First-principles data

* α-calcium hydride: HSE06@PBE theoretical energy gap 4.16 eV
* rock-salt thallium bromide: AM05 theoretical energy gap 2.13 eV [measured: TlBr (CsCl structure, Pm-3m): band gap 2.66 eV (4.2 K, indirect, X6+ to R6-)]
* tetragonal ScVZn2 (P4/mmm), [100], [001] shear strain component = +3.6%: DFT-PBEsol average nearest-neighbour interatomic distance 2.660 Å, shortest V nearest-neighbour distance 2.612 Å, longest V bond length in the first coordination shell 2.666 Å
* tetragonal NbZr2GeO8 (P-4m2): DFT-PBE mass per unit volume 5.844 g/cm3, average nearest-neighbour interatomic distance 2.010 Å, cell parameter a 3.560 Å, unit-cell edge length c 10.67 Å, mean Ge-site bond distance (CN = 4) 2.001 Å
* orthorhombic MnFe2Pd2Ni7 (Pmm2), +1.6% [010] uniaxial strain, lateral dimensions fixed: TPSS theoretical energy gap 0.00 eV
* K3Cl2Br (I4/mmm): PET-OMAD-S (machine-learned potential) c44 5.56 GPa, Poisson's ratio (Voigt–Reuss–Hill average) 0.276, polycrystalline longitudinal sound velocity 3.510 km/s, vt (polycrystal) 1.951 km/s, Debye temperature from elastic constants 203.6 K
* Fe5CuSe6 (R-3), +0.5% biaxial strain in the (0001) plane: DFT-PBE mean atomic volume 16.2 Å³/atom
* PbSb2O6-type calcium metaantimonate, +2.25% [1-100] uniaxial strain: SevenNet-0 (machine-learned potential) mean atomic volume 14.0 Å³/atom [measured: unstrained CaSb2O6 (P-31m): volume 13.27 Å³/atom (294 K, diffraction)]
* monoclinic Cs2Mn2O3 (P21/c): PBE+U net magnetization 0.00 μB per atom
* monoclinic ScGa2AlO6 (Cm): MACE-MPA-0 (machine-learned potential) G_VRH 72.24 GPa, Hill-averaged Young's modulus 187.1 GPa, Poisson's ratio (Voigt–Reuss–Hill average) 0.295, polycrystalline longitudinal sound velocity 7.408 km/s, vt (polycrystal) 3.995 km/s, Debye temperature from elastic constants 592.1 K
* rhombohedral MnTi2SnO6 (R3), under biaxial strain of +2% in the (0001) plane, other dimensions fixed: DFT-PBE net magnetization 0.50 μB per atom
* aluminum, face-centered cubic starting structure: PET-OMat-S (machine-learned potential) bulk elastic modulus 76 GPa [measured: bulk modulus 72.2 GPa (fcc, 298 K)]
* tin disulfide, two-dimensional crystal: DFT-PBEsol theoretical energy gap 1.53 eV
* Mo2ZrSe6, two-dimensional crystal, at the lattice parameters of Hf2ZrSe6: DFT-PBE E_vac − EF 5.53 eV
* trigonal Sn2SSe2Te (P-3m1): DFT-PBEsol (remark: doubtful: it includes the strain energy of another functional's geometry) formation energy from the elements -0.13 eV per atom
* cubic InC (Fm-3m), at the lattice parameters of InN: DFT-PBEsol c44 60.37 GPa, Poisson's ratio (Voigt–Reuss–Hill average) 0.327, polycrystalline longitudinal sound velocity 6.036 km/s, vt (polycrystal) 3.058 km/s, Debye temperature from elastic constants 439.8 K
* monoclinic Re3MoS4Se4 (Pm): r2SCAN+rVV10 theoretical energy gap 0.00 eV
* trigonal Cd2ZnSe3 (P3m1): r2SCANh theoretical minimum direct band gap 1.733 eV [measured: Cd2ZnSe3 (alloy, P63mc): band gap 1.99 eV (295 K, photoluminescence)]
* monoclinic Rb2K3Cl5 (C2/m), (010) biaxial strain, ε = +2.4%: SevenNet-0 (machine-learned potential) mean atomic volume 30.6 Å³/atom
* monoclinic CoNi3GeSi3 (Pm), (001) biaxial strain, ε = +1%: GFN1-xTB (tight binding) (remark: doubtful: it relaxed to a cell whose proportions differ from the given one's by over 8%) mean atomic volume 13.3 Å³/atom
* orthorhombic SrCaPI (Pmm2), at a pressure of 1.5 GPa: GW (G0W0 from PBEsol) theoretical energy gap 1.80 eV
* orthorhombic In2AlAs2Sb (Imm2): PET-OMat-S (machine-learned potential) bulk elastic modulus 49 GPa
* cubic Ga3Zn (Pm-3m), at the lattice parameters of Au3Zn: DFT-PBEsol density of states within about 0.2 eV of the Fermi energy 0.304 states/eV per atom, ⟨vF⟩ 15.87 10⁵ m/s
* ThRu2 (Fd-3m): AM05 (remark: doubtful: the average over energy may be far from the value at the Fermi level itself, and can even change the other way) density of states within about 0.2 eV of the Fermi energy 1.224 states/eV per atom
* monoclinic WMoO6 (P21/m), -3% [001] uniaxial strain: rev-vdW-DF2 mean atomic volume 12.4 Å³/atom
* orthorhombic CdInAlO4 (Imma), (001) biaxial strain, ε = +1.2%: DFT-PBE hole effective mass (harmonic mean over directions) 1.345 mₑ, E_strained − E_unstrained 1.573 meV atom⁻¹, direction-averaged in-plane stress σip (positive for tension) 1.802 GPa
* orthorhombic GeSi2O6 (C222), (001) biaxial strain, ε = -0.5%: DFT-PBE cell parameter a 5.142 Å, cell length b 9.059 Å, unit-cell edge length c 5.733 Å, mass per unit volume 2.796 g/cm3, average nearest-neighbour interatomic distance 1.636 Å, shortest O nearest-neighbour distance 1.619 Å
* monoclinic NbW2Mo3 (C2/m), (010) biaxial strain, ε = +0.8%: DFT-r2SCAN longest W bond length in the first coordination shell 2.779 Å, strain component in the direction normal to (010) -0.776 %
* cubic SnZrO3 (Pm-3m), relaxed from Pmmm: SevenNet-l3i5 (machine-learned potential) mean atomic volume 14.8 Å³/atom
* half-Heusler HfNiSi, +2.25% [001] uniaxial strain, lateral dimensions fixed: optB86b-vdW (remark: without LO-TO splitting) highest optical phonon frequency at Γ 300 1/cm
* φ-AgIn2, (001) biaxial strain, ε = -0.8%: DFT-r2SCAN (remark: doubtful: the k-mesh, or the interpolation on it, may be too coarse) density of states within about 0.2 eV of the Fermi energy 0.370 states/eV per atom, E_strained − E_unstrained 0.944 meV atom⁻¹, direction-averaged in-plane stress σip (positive for tension) -0.914 GPa
* cubic rubidium germanium iodide: PET-OMAD-S (machine-learned potential) polycrystalline longitudinal sound velocity 2.801 km/s, vt (polycrystal) 1.625 km/s, Debye temperature from elastic constants 158.0 K